First-principles data

crystal & space group & system & functional & remark & volume [Å³/atom] & measured \\
\hline
ordered Cd0.25Zn0.75S0.75Se0.25 & #156 & +1.5% (0001) biaxial strain & PBEsol & - & 21.8 & - \\
ScAlO3 perovskite & Pnma & - & PET-OMat-S (machine-learned potential) & - & 9.5 & volume 9.30 Å³/atom (283 K, diffraction) \\
YBiAl2O6 & P-3m1 & - & MACE-MPA-0 (machine-learned potential) & - & 12.6 & - \\
ordered CdAl1.5Ga0.5S4 & #5 & +1.5% (010) biaxial strain & PBEsol & - & 22.3 & - \\
half-Heusler VFeSb & - & - & SevenNet-l3i5 (machine-learned potential) & - & 16.2 & - \\
ZrSiC2 & #186 & - & PBEsol & - & 13.2 & - \\
Si2CGe & #115 & -1% (001) biaxial strain & LDA & - & 14.5 & - \\
ordered Cd0.5Hg0.5 & #187 & - & LDA & - & 19.6 & - \\
platinum & #225 & at 6 GPa & MEAM (force field) & - & 14.7 & Pt (Fm-3m) at ambient pressure: volume 15.08 Å³/atom (diffraction) \\
AgMnGeO4 & #180 & - & PBE+U & - & 13.4 & - \\
ferric orthophosphate & #63 & - & PBEsol & - & 10.8 & FePO4 (P3121): volume 13.62 Å³/atom (173 K, diffraction) \\
ordered Ta0.5Nb0.5Bi & #44 & - & PBE & - & 23.7 & - \\
ordered SnS0.5Te0.5 & #8 & uniaxially strained by -2% along [100] & PBEsol & - & 26.9 & - \\
L10 PdAu & - & - & MACE-MPA-0 (machine-learned potential) & - & 16.8 & - \\
ordered Ge0.5SiSn0.5C & #156 & - & PET-OMAD-S (machine-learned potential) & - & 15.3 & - \\
BaCrSb2 & #139 & uniaxially strained by -1.5% along [001] & PBEsol & - & 28.4 & - \\
TiNb2MoN4 & #156 & -0.5% (11-20) biaxial strain & PBE & - & 10.4 & - \\
BaAl2SnO6 & #121 & - & rigid-ion Morse (force field) & - & 10.9 & - \\
Rh5B4 & #194 & at 10 GPa & r2SCAN & - & 10.4 & Rh5B4 (P63/mmc) at ambient pressure: volume 10.72 Å³/atom (diffraction) \\
ordered Mn2Ga0.5Al0.5P2 & #12 & - & SevenNet-0 (machine-learned potential) & doubtful: it relaxed to a cell whose proportions differ from the given one's by over 8% & 12.6 & - \\
hexagonal diamond elemental silicon & - & - & LDA & - & 19.6 & Si (Fd-3m): volume 20.02 Å³/atom (298 K, diffraction) \\
ordered In0.8Al0.2Sb & #160 & - & PBEsol & - & 33.5 & - \\
SrAl2Si2 & #164 & at 2 GPa & PW91 & - & 22.1 & - \\
Fe7Ni & #12 & uniaxially strained by +0.8% along [100] & PET-OMat-S (machine-learned potential) & - & 11.5 & - \\
LaTi2BiO6 & #8 & - & SevenNet-l3i5 (machine-learned potential) & - & 12.8 & - \\
TaWSe2Te2 & #187 & uniaxially strained by -2% along [1-100] & rev-vdW-DF2 & - & 23.4 & - \\
ferroelectric lithium metatantalate & #161 & +3.6% (0001) biaxial strain & PBE & - & 11.4 & unstrained LiTaO3 (R3c): volume 10.56 Å³/atom (diffraction) \\
ordered Mg0.5Cd0.5 & #221 & - & r2SCAN & - & 20.8 & Mg0.5Cd0.5 (Pmma): volume 21.31 Å³/atom (diffraction) \\
MnTe & P63/mmc & - & MACE-MPA-0 (machine-learned potential) & - & 23.9 & MnTe (Fm-3m): volume 26.73 Å³/atom (diffraction) \\
Bi2RuFeO6 & #146 & uniaxially strained by -1.5% along [0001] & PBE & - & 12.7 & - \\
boron antimonide & #187 & - & r2SCAN+rVV10 & - & 23.3 & - \\
Sr3O2Te & #164 & - & MACE-MPA-0+D3(BJ) (machine-learned potential) & - & 22.7 & - \\